Computed values

Compound; Space group; Case; Method; Remark; Computed bandgap [eV]; experimental value
β-cristobalite silicon dioxide; Fd3̄m; -; PBE; -; 5.42; SiO2 (phase not stated): band gap = 9.0 eV (indirect)
hafnium diselenide; -; 2D slab; HSEsol; -; 1.33; -
CuSnF6; R-3; +2% uniaxial strain along [0001]; PBE; -; 0.00; -
Ti₂GaAl; Cmmm; +0.75% biaxial strain in the (100) plane; r2SCAN; -; 0.00; -
Ga₂AlN₃; Immm; -; AM05; -; 1.23; Ga2AlN3 (alloy, P63mc): band gap = 4.09 eV (film, photoluminescence peak)
FeOCl-type titanium nitride bromide; -; -4.5% uniaxial strain along [001]; HSE06; -; 1.55; -
B1 potassium fluoride; -; at 4 GPa; optB88-vdW; -; 6.78; KF (Fm-3m) at ambient pressure: band gap = 10.9 eV
Sr2ScTaO6; Pmm2; -; LDA; doubtful; 1.17; -
TiPtSi; F-43m; -1.6% biaxial strain in the (001) plane; PBE; -; 0.81; -
YScInN₃; P3m1; -3% uniaxial strain along [0001]; GW (G0W0@PBE); -; 2.02; -
CsLuNiO₃; Imm2; -; LDA; -; 0.00; -
tetragonal barium acetylide; -; -; GW (G0W0@PBE); -; 3.45; -